DFT results

With MACE-MPA-0 (machine-learned potential), we obtain for SrV2O6 (P-31m, no. 162) a lowest Γ-point phonon frequency excluding acoustic modes (imaginary reported as negative) of -184.0 cm-1.
With PET-OMAD-S (machine-learned potential), we obtain for Ag2Ga2STe3 (P1, no. 1) (P1 chemical order, 67% hetero-pairs) an energy relative to the C2 ordering of -0.093 meV/atom.
Calculations on Be2SSe (I-42d) (-2% biaxial strain in the (100) plane) with GLLB-SC yield a computed E_gap of 4.16 eV.
With vdW-DF-C09, we obtain for Li2GeTe3 (Imm2, no. 44) a V/N of 30.4 A^3/atom.
With DFT-LDA, we obtain for AgHg2GaS4 (I-42m, no. 121) (remark: doubtful: the gap is so narrow that the bands may be inverted) an electron band mass of 0.05 m₀.
Calculations on Ti6Fe5Al (Immm) (at 4 GPa) with OFR2 yield a density of states within about 0.4 eV of the Fermi energy of 0.822 states/eV per atom.
Calculations on KRb2Ag3O6 (C2/m, no. 12) (C2/m chemical order, 67% hetero-pairs) with vdW-DF-cx yield a directional harmonic mean hole mass ⟨1/mh*⟩⁻¹ of 1.653 m₀.
Calculations on cubic perovskite SrFeO3 (Pm-3m, no. 221) with WC yield a net spin moment of 0.68 μB/atom. In the lab, it shows a saturation moment per atom of 0.7 μB (in a saturating field, 4 K, pulsed-field magnetization along [111]).